PBE run on SrBa3O4 (Pm-3m), +4.5% uniaxial deformation along [001] finished: volume = 21.1 Å³/atom
PBE run on In7GaAs8 (Pm), -2.25% biaxial strain in the (001) plane finished: volume = 28.3 Å³/atom
EAM (force field) run on Al10MoW (P312), at a pressure of 12 GPa finished: volume = 15.1 Å³/atom
PBEsol run on ScBP2 (P3m1) finished: volume = 15.7 Å³/atom
rev-vdW-DF2 run on Re2W2SeTe7 (P3m1) finished: volume = 24.8 Å³/atom
revTPSS run on rock-salt titanium nitride (Fm-3m) finished: volume = 9.5 Å³/atom [measured: volume = 9.49 Å³/atom (diffraction)]
PBE run on ScKSTe (R3m) finished: volume = 27.8 Å³/atom
SevenNet-0 (machine-learned potential) run on zinc metasilicate (ZnSiO3) (Ibam) finished: volume = 14.4 Å³/atom [measured: ZnSiO3 (C2/c): volume = 11.05 Å³/atom (diffraction)]
LDA run on Ga2Cs2Br3F3 (R3m) finished: volume = 24.0 Å³/atom
PBEsol run on CdPbRb2F6 (P4/mmm) finished: volume = 19.5 Å³/atom
SevenNet-0 (machine-learned potential) run on rock-salt gadolinium monosulfide, -1.5% isotropic strain within the (11-20) plane finished: volume = 21.7 Å³/atom
PBE run on wurtzite cadmium selenide, +3% uniaxial deformation along [11-20] finished: volume = 29.8 Å³/atom [measured: unstrained CdSe (P63mc): volume = 28.05 Å³/atom (diffraction)]
WC run on In4BrClI2 (Cm) finished: volume = 32.0 Å³/atom
PBEsol run on germanium antimonide (GeSb) (Pm-3m) finished: volume = 22.0 Å³/atom
PBE+D3(BJ) run on AuCuClI (Pmm2) finished: volume = 26.0 Å³/atom
PET-OMat-S (machine-learned potential) run on Ni3PdFe2Mn2 (P4mm), -1.5% uniaxial deformation along [001] finished: volume = 12.4 Å³/atom